With PBE, we obtain for ScIn2AlN4 (space group P-42m, no. 111) a mean atomic volume of 14.2 Å3/atom.
With PET-MAD-S 1.6 (machine-learned potential), we obtain for ScGa2Al3N6 (space group Cm, no. 8) an E_f of -1.33 eV/atom.
With r²SCAN, we obtain for HfZr3S8 (space group Amm2, no. 38) a density of 4.743 g cm⁻³, a mean NN distance of 2.532 Å, an a-axis length of 4.407 Å, a lattice parameter b of 8.770 Å, a lattice constant c of 12.84 Å and a mean S-site bond distance (CN = 2) of 2.535 Å.
With SevenNet-0 (machine-learned potential), we obtain for Pb2RuSnO6 (space group P4/mmm, no. 123) an E_f of -1.16 eV/atom.
With LDA, we obtain for CsRbGe2Cl6 (space group Pm, no. 6) an electron band mass of 1.14 m_e.
Calculations on SrCr2BiO6 (space group R3, no. 146) with PBE+U yield an E_f of -2.29 eV/atom.
Calculations on Fe9CoPtPd (space group Pm) (-0.8% uniaxial strain along [001]) with PBEsol yield a net magnetization of 2.20 μB/atom.
With PBE, we obtain for YAgO2 (space group P-6m2, no. 187) (P3m1 symmetry prior to optimization) a density of 5.821 g cm⁻³, a mean NN distance of 2.321 Å, an a-axis length of 4.021 Å, a lattice constant c of 4.662 Å and a d_min(Ag–any atom) of 2.321 Å.
With PBEsol, we obtain for Cu6AlGe (space group Pmm2, no. 25) ((100)-plane biaxial strain: -2%) a theoretical bandgap of 0.00 eV.
With PBEsol, we obtain for gallium arsenide ((001)-plane biaxial strain: -3%) a mean atomic volume of 21.9 Å3/atom. As measured, unstrained GaAs (F-43m) has a volume of 22.59 Å³/atom (diffraction).
With revPBE, we obtain for BaBeTe2 (space group R-3m, no. 166) (remark: doubtful; without LO-TO splitting) a highest-frequency Γ mode without LO–TO splitting of 452 1/cm.
With vdW-DF-cx, we obtain for HZO (space group P-4m2, no. 115) a mean atomic volume of 11.0 Å3/atom.